DFT results

r²SCAN gives the tungsten titanium sulfide WTiS₄ [Imma, No. 74] (under 20 GPa) a maximum distance from S to its first-shell neighbors of 2.362 Å and a ΔV/V of -17.88 %.
PET-OMat-S (machine-learned potential) predicts that the Tm-Co-Ag compound TmCo₃Ag₂ [P6/mmm, No. 191] has a VRH shear modulus G of 53.46 GPa, a Young's modulus E in the Hill approximation of 139.5 GPa, a C11 of 200.7 GPa, a C12 of 91.84 GPa, a C13 of 65.61 GPa and a C33 of 225.8 GPa.
LDA predicts that ordered Na₂S₀.₅Se₀.₅ [P4/mmm, No. 123] ((001) plane strained biaxially by -1%) has an electron effective mass m* of 0.24 m_e.
r²SCAN predicts that LT-TiPtGe ((111) plane strained biaxially by -0.5%) (remark: without LO-TO splitting) has a highest-frequency Γ mode without LO–TO splitting of 252 cm-1.
PBE0+D4 gives ordered Ga₀.₇₅Al₀.₂₅As [P-4m2, No. 115] ((001) plane strained biaxially by +2%) a theoretical Eg (direct) of 1.856 eV. When Ga0.75Al0.25As (alloy, F-43m) is measured, the band gap is 1.81 eV (film, 300 K, direct, reflectivity).
MS2 gives ordered Si₀.₅Ge₀.₅ [P6₃/mmc, No. 194] a formation energy from the elements of 0.46 eV atom⁻¹.
MACE-MPA-0 (machine-learned potential) predicts that niobium monophosphide [Fm-3m, No. 225] has a V/N of 15.2 Å³ per atom.
GFN1-xTB (tight binding) predicts that zinc-blende AlP [F-43m] (+0.5% biaxial strain in the (110) plane) has an E_strained − E_unstrained of 0.472 meV/atom and an average in-plane normal stress (+ tensile, − compressive) of 0.671 GPa.
PW91 predicts that simple cubic elemental tin has an average vF of 13.14 10⁵ m/s.
PBE gives Hf3MoN2 [Amm2] (+1.2% uniaxial strain along [001]) a V/N of 14.7 Å³ per atom.
SevenNet-l3i5+D3(BJ) (machine-learned potential) gives WMoS₂Se₂ [P-6m2, No. 187] (under 4 GPa) a lowest optical phonon frequency at Γ (imaginary shown as negative) of 26.04 cm-1.
PBE predicts that lead difluoride [Fm-3m, No. 225] has a static dielectric constant of 35.4. Experimentally, it has a static permittivity of 29.3 (cubic, temperature doubtful, printed as about 20 K).
PBE predicts that Hf2CP [R-3m] has a mean density of states in a window of roughly ±0.2 eV centred on EF of 0.300 states/eV per atom and an average vF of 6.910 10⁵ m/s.
PBEsol gives tantalum(V) oxide [Pbam, No. 55] a V/N of 17.4 Å³ per atom. When Ta2O5 (Pmmm) is measured, the volume is 12.73 Å³/atom (diffraction).
PBE gives ordered CuS₀.₆Se₀.₄ [R3m, No. 160] a mean density of states in a window of roughly ±0.2 eV centred on EF of 0.856 states/eV per atom.
CHGNet 0.3.0 (machine-learned potential) gives calcite-type iron(III) borate (remark: not the ground state) a lowest optical phonon frequency at Γ (imaginary shown as negative) of 140.8 cm-1.
PBE predicts that In₂Ag₄Cl₅Br [P3m1, No. 156] ((10-10) plane strained biaxially by +1%) has a V/N of 32.6 Å³ per atom.
PET-OMat-S (machine-learned potential) gives In₃As₂Sb [P3m1, No. 156] (uniaxial [11-20] strain of +0.75%) a V/N of 32.0 Å³ per atom.
PBE+U gives MnAlBO₄ [Ccc2, No. 37] a V/N of 12.2 Å³ per atom.
MACE-MPA-0 (machine-learned potential) predicts that ordered In₀.₅Ga₀.₅As [Cm, No. 8] has a VRH shear modulus G of 24.37 GPa, a Young's modulus E in the Hill approximation of 63.76 GPa, a Hill-averaged Poisson ratio of 0.308, an estimated Vickers hardness (empirical correlation) of 3.680 GPa, a longitudinal sound velocity vl (polycrystalline) of 4.111 km/s and a speed of sound (shear waves, polycrystal) of 2.165 km/s.
AM05 gives cubic perovskite barium zirconium oxide ((001) plane strained biaxially by +3%) a V/N of 15.4 Å³ per atom. In experiments on unstrained BaZrO3 (Pm-3m), the volume is 14.73 Å³/atom (diffraction).
GFN1-xTB (tight binding) predicts that Ga₃AlP₂As₂ [Pmm2, No. 25] (uniaxial [001] strain of -1%) has a V/N of 22.6 Å³ per atom.
LDA gives PbGeSi₄N₈ [R3m, No. 160] a calculated density of 6.279 g/cm³, a nearest-neighbor distance averaged over all atoms of 1.873 Å, a unit-cell edge length a of 5.673 Å, a length of lattice vector c of 14.35 Å and a mean distance d_avg of the 6 nearest atoms from the Pb site of 2.135 Å.
PBEsol predicts that ordered Mg₀.₈Cd₀.₂S [I-4m2, No. 119] has a hole effective mass (harmonic mean over directions) of 0.730 m_e.
PET-MAD-S 1.6 (machine-learned potential) predicts that lead zirconate titanate 50/50 [Pmm2, No. 25] has a V/N of 13.8 Å³ per atom.
PBE+D3(BJ) predicts that MgAl2 [Cmmm] (remark: doubtful: the cell isn't fully relaxed) has a mean density of states in a window of roughly ±0.4 eV centred on EF of 0.377 states/eV per atom and an energy per atom referenced to the I4/mmm atomic arrangement of 11.70 meV/atom.
revPBE predicts that HfZrCN [R3m] (remark: doubtful: it includes the strain energy of another functional's geometry) has a formation energy from the elements of -1.40 eV atom⁻¹.
PBE gives Sr2TiRuO6 [I4/m] (+1.2% biaxial strain in the (001) plane) a V/N of 12.4 Å³ per atom.
LDA predicts that antiperovskite Ca₃SnO has a V/N of 21.0 Å³ per atom. As measured, it has a volume of 22.59 Å³/atom (diffraction).
LDA gives zinc-blende cadmium(II) sulfide [F-43m, No. 216] (under biaxial strain of +3% in the (111) plane, other dimensions fixed) an electron effective mass m* of 0.08 m_e. Experimentally, unstrained CdS (P63mc) has an electron mass of 0.2 m_e (300 K).
rev-vdW-DF2 predicts that the V-Mn-Fe compound VMnFe₄ [P-6m2, No. 187] (remark: doubtful: the average over energy may be far from the value at the Fermi level itself, and can even change the other way) has a mean density of states in a window of roughly ±0.4 eV centred on EF of 1.421 states/eV per atom and a spin polarization ratio near the Fermi energy of 0.57 %.
r²SCAN gives the Mn-Fe-Pt-Ni compound Mn₂FePtNi₄ [Pmm2, No. 25] ((010) plane strained biaxially by +3%) a total magnetic moment per atom of 1.66 μB/atom.